Simulation summary

B19 WIr (No. 51)
functional: r²SCAN
atomic volume: 15.0 Å^3/atom
observed: volume 14.78 Å³/atom (diffraction)

InBAl4P2Sb4 (No. 25), m/n superlattice, m = 1, n = 1
functional: HISS
calculated E_gap: 0.55 eV

WNiRh (Amm2), 1 + 1 superlattice
functional: PBEsol+DMFT
maximum PM-phase persistent d-shell moment: 0.078 Bohr magnetons
maximum short-time (τ = 0) d-shell moment: 1.261 Bohr magnetons
quasiparticle mass renormalization: 1.200

CuAsSe (Pnma)
functional: GGA-PBEsol
atomic volume: 21.1 Å^3/atom
observed: CuAsSe (Pbcn): volume 21.29 Å³/atom (diffraction)

Cr2Ir2CoNi (No. 2), m/n superlattice, m = 2, n = 2
functional: PBEsol+DMFT
maximum PM-phase persistent d-shell moment: 0.299 Bohr magnetons
maximum short-time (τ = 0) d-shell moment: 2.068 Bohr magnetons
quasiparticle mass renormalization: 1.347

Cu2InAlS2Se2 (No. 1)
functional: GGA-PBEsol
calculated E_gap: 0.51 eV

AlB2-type MoB2
functional: rVV10
remark: doubtful: it includes the strain energy of another functional's geometry
E_form: -0.22 eV atom⁻¹
observed: formation enthalpy -96.2 kJ/mol, or -0.332 eV/atom (hexagonal, 298 K)

AgCuAlGaSe2Te2 (No. 5), m/n superlattice, m = 1, n = 1
functional: GGA-PBEsol
harmonic mean of the directional hole effective masses: 0.173 m_e

ordered InSe0.5S0.5 (No. 123), m/n superlattice, m = 1, n = 1
functional: r2SCAN+D3(BJ)
calculated E_gap: 0.00 eV

Li2MnBr2Cl2 (No. 65), m/n superlattice, m = 1, n = 1
functional: SevenNet-l3i5 (machine-learned potential)
atomic volume: 22.6 Å^3/atom

BaSrZr2As4 (P-6m2), 1 + 1 superlattice
functional: r²SCAN
calculated E_gap: 0.00 eV

YGe3 (Cmcm)
functional: HSE
N(E) within ~0.4 eV of E_F: 0.270 states/eV per atom

Hf2Ge (I4/mcm)
functional: GGA-PBEsol
E_form: -0.72 eV atom⁻¹

AgScS2 (I-42d)
functional: HLE17
harmonic mean of the directional hole effective masses: 1.646 m_e

HfZrNi2Si2Ge2 (No. 6), m/n superlattice, m = 2, n = 2
functional: r2SCAN+rVV10
E_form: -0.62 eV atom⁻¹

LuBiO4 (C2/c)
functional: GGA-PBEsol
remark: doubtful
static ε_r: 24.5

Ni2BC (No. 38), m/n superlattice, m = 1, n = 1
functional: PET-OMat-S (machine-learned potential)
atomic volume: 8.1 Å^3/atom

ordered Ni2Ge0.5Si0.5 (No. 123)
functional: WC
N(E) within ~0.4 eV of E_F: 0.472 states/eV per atom

Ca2Mn2SbAsH2 (No. 99), m/n superlattice, m = 1, n = 1
functional: LDA
remark: not the ground state
total magnetic moment per atom: 0.45 μ_B/atom

Th2SnPbS6 (P-1), 2 + 2 superlattice
functional: GGA-PBEsol
electron band mass: 1.17 m_e

MnPd4Cu3 (No. 123)
functional: PET-OMat-S (machine-learned potential)
elastic constant C44: 91.47 GPa
ν_VRH: 0.368
isotropic aggregate V_P: 4.455 km/s
aggregate shear-wave velocity V_S: 2.033 km/s
Θ_D (elastic): 283.5 K

ordered Sn0.5Ge0.5O2 (No. 119)
functional: LAK
E_form: -1.83 eV atom⁻¹

Hf2Cu3 (No. 129)
functional: GGA-PBEsol
D_calc: 11.80 g cm⁻³
mean NN distance: 2.648 Å
lattice parameter along the a axis: 3.242 Å
c lattice constant: 14.65 Å
average distance from Hf to its 10 nearest neighbors: 2.821 Å

TaNbSe2S2 (No. 8), m/n superlattice, m = 1, n = 1
functional: rev-vdW-DF2
remark: doubtful: it includes the strain energy of another functional's geometry
E_form: -1.04 eV atom⁻¹

Mg2Zn4S4TeSe (No. 8)
functional: HSE
calculated E_gap: 2.04 eV

La2CoNiCu2Si4 (P21/m), 2 + 2 superlattice
functional: r²SCAN
E_form: -0.65 eV atom⁻¹

CaCo2SiGe (No. 107)
functional: GGA-PBEsol
E_form: -0.60 eV atom⁻¹

VMoGe4 (No. 65), m/n superlattice, m = 1, n = 1
functional: GGA-PBEsol
bulk modulus B_0: 164 GPa

ReGaSi (P4/nmm)
functional: PET-OMAD-S (machine-learned potential)
E_form: -0.36 eV atom⁻¹

MgLuAu2Zn2 (No. 164)
functional: r²SCAN
E_form: -0.58 eV atom⁻¹

Y3HfO (No. 221)
functional: GGA-PBEsol
N(E) within ~0.4 eV of E_F: 1.074 states/eV per atom

Ru2BC (No. 187), m/n superlattice, m = 1, n = 1
functional: AM05
N(E) within ~0.4 eV of E_F: 0.351 states/eV per atom